MnCd3Se4 (P-42m) by MACE-MPA-0 (machine-learned potential) → Debye characteristic temperature from elastic data 174.4 K
Ba2PbF6 (Immm), +1.6% biaxial strain in the (010) plane by optB88-vdW (remark: without LO-TO splitting) → highest-frequency Γ mode without LO–TO splitting 315 cm^-1
Ag1 Ba1 O2 (No. 123) by hybrid DFT (HSE06) → formation energy -1.36 eV/atom
S1 Ta1 (No. 166) by hybrid DFT (HSE06) (remark: without LO-TO splitting) → highest-frequency Γ mode without LO–TO splitting 181 cm^-1
wurtzite ZnTe (No. 186), +2.4% biaxial strain in the (10-10) plane by DFT-PBEsol → mean atomic volume 28.8 Å3/atom; vs experimental value: unstrained ZnTe (P63mc): volume = 27.59 Å³/atom (diffraction)
Ga1 O4 P1 (No. 82) by SCAN (remark: doubtful: it includes the strain energy of another functional's geometry) → formation energy -2.35 eV/atom; vs experimental value: Ga1 O4 P1 (trigonal, P3121): formation enthalpy = -1413 kJ/mol
ZnSiN2 (I-42d) by DFT (r2SCAN) (remark: without LO-TO splitting) → highest-frequency Γ mode without LO–TO splitting 894 cm^-1
ordered In₀.₅Al₀.₅P₀.₅As₀.₅ (No. 25), -1.2% biaxial strain in the (010) plane by DFT-PBEsol → E(ε) − E(0) 2.956 meV atom⁻¹, mean in-plane stress (negative in compression) -1.645 GPa
Ag2 Hf1 (No. 129), at 2.5 GPa by rev-vdW-DF2 (remark: doubtful) → mean density of states in a window of roughly ±0.2 eV centred on EF 0.363 states/eV per atom
β-WB (Cmcm), +2.4% uniaxial strain along [010] by hybrid DFT (HSE06) (remark: without LO-TO splitting) → highest-frequency Γ mode without LO–TO splitting 692 cm^-1
O2 Pb1 (No. 58), at 4.5 GPa by r2SCAN0 (remark: doubtful) → mean atomic volume 13.2 Å3/atom; vs experimental value: O2 Pb1 (P42/mnm) at ambient pressure: volume = 13.88 Å³/atom (diffraction)
Ni4 Pd1 Sc1 (No. 216), -1.5% uniaxial strain along [110] by SevenNet-0 (machine-learned potential) → E(ε) − E(0) 1.271 meV atom⁻¹, σ_uniaxial (tensile > 0) -2.108 GPa